Computed values

r2SCAN run on cubic PdAl2 (space group Fm-3m, cubic) finished: enthalpy of formation = -0.6 eV/atom
r2SCAN0 run on monoclinic Ba7Ca16BeBr48 (space group Cm, monoclinic) finished: enthalpy of formation = -2.4 eV/atom
r2SCAN run on hexagonal Zr5RuSb3 (space group P63/mcm, hexagonal) finished: enthalpy of formation = -0.7 eV/atom
HSE06 run on rhombohedral BaTiO3 (space group R-3, rhombohedral) finished: enthalpy of formation = -3.1 eV/atom [measured: BaTiO3 (P4mm): formation enthalpy -1660 kJ/mol (298 K, Barin's thermochemical tables)]
r2SCAN run on monoclinic OsIrSiP7 (space group P21, monoclinic) finished: enthalpy of formation = -0.5 eV/atom
r2SCAN run on trigonal Cs3Ta2As4O12Cl (space group P-3, trigonal) finished: enthalpy of formation = -2.0 eV/atom
optB86b-vdW run on trigonal HfTe2 (space group P-3m1, trigonal) finished: enthalpy of formation = -0.8 eV/atom
r2SCAN+rVV10 run on rhombohedral Nb4C3Sb2 (space group R-3m, rhombohedral) finished: enthalpy of formation = -0.5 eV/atom
r2SCAN run on monoclinic Na3Cd2SbO6 (space group C2/c, monoclinic) finished: enthalpy of formation = -1.7 eV/atom
r2SCAN+U run on tetragonal CaCo3As8O16 (space group P-4b2, tetragonal) finished: enthalpy of formation = -1.5 eV/atom
r2SCAN run on tetragonal Mg3AsN (space group I4/mcm, tetragonal) finished: enthalpy of formation = -0.9 eV/atom
r2SCAN run on monoclinic BaSr11Fe8O24 (space group C2/m, monoclinic) finished: enthalpy of formation = -2.5 eV/atom